Crystal, Space group, System, Theory, Remark, Result, measured
CoPtPdNi, P4mm, -, PET-OMat-S (machine-learned potential), -, bulk modulus 170 GPa, -
ordered WGe₀.₆Si₁.₄, No. 42, -, PBEsol, doubtful: it includes the strain energy of another functional's geometry, energy of formation -0.28 eV/atom, -
AlLaO₆Sc₂, No. 146, -, PBEsol, -, volume 11.9 Å³/atom, -
Al₂GaP₃, No. 156, -, r2SCAN, -, static permittivity 10.1, -
GeBiSbTe4, I-4m2, at 1 GPa, PBE, -, lattice constant a 6.139 Å; lattice constant c 12.04 Å; density 6.690 g/cm³; mean distance to the nearest neighbour 3.022 Å; shortest distance from Sb to its first shell of neighbours 3.058 Å; longest distance from Sb to its first shell of neighbours 3.072 Å, -
alpha-NaFeO2-type HfN₂Sr, -, -, LDA, without LO-TO splitting, top optical phonon 618 cm-1, -
CuGaO₆Sn₂, No. 25, -, HSE03, -, largest spin moment on one atom 0.059 μB, -
F₄NaSc, No. 166, uniaxial strain ∥ [0001]: +0.8%, PBEsol, -, volume 12.2 Å³/atom, "unstrained F4NaSc (P31): volume 12.50 Å³/atom (293 K, diffraction)"
Mg4SnSiO8, P3m1, +1% uniaxial strain along [0001], PBEsol, -, calculated band gap 2.87 eV, -
As₂I₂MoTa, No. 8, uniaxial strain ∥ [010]: -1%, PBE+D3(BJ), doubtful, density of states within about 0.2 eV of the Fermi level 0.389 states/eV per atom, -
Ga2Al2N3As, P3m1, -, PBE, -, density 4.755 g/cm³; mean distance to the nearest neighbour 2.014 Å; lattice constant a 3.303 Å; lattice constant c 11.47 Å; mean distance from the As site to its 4 nearest neighbours 2.402 Å, -
IrO₂, No. 136, uniaxial strain ∥ [001]: -4.5%, PBEsol, -, calculated band gap 0.00 eV, "unstrained IrO2 (rutile, P42/mnm): band gap 0 eV (metallic, no gap)"
CuZn, No. 99, -, PBEsol, -, density 8.689 g/cm³; mean distance to the nearest neighbour 2.502 Å; lattice constant a 2.980 Å; lattice constant c 8.322 Å; mean distance from the Zn site to its first shell of neighbours 2.661 Å, "CuZn (zhanghengite, Pm-3m): density 8.32 g/cm³ (calculated from X-ray cell)"
3C-SiC, F-43m, -3% uniaxial strain along [110], HSE06@PBE, -, calculated smallest direct gap 5.425 eV, "unstrained SiC (cubic, F-43m): smallest direct gap 6.0 eV (300 K)"
HfSi₄TaV₂, No. 47, -, PBEsol, "doubtful: the average over energy may be far from the value at the Fermi level itself, and can even change the other way", density of states within about 0.2 eV of the Fermi level 0.588 states/eV per atom, -
Cd₃HgMg₂Te₆, No. 8, +2% (100) biaxial strain, PBE, -, "hole mass (harmonic mean over directions) 0.202 m_e; energy relative to the unstrained cell 3.012 meV/atom; mean in-plane stress, positive in tension 0.696 GPa", -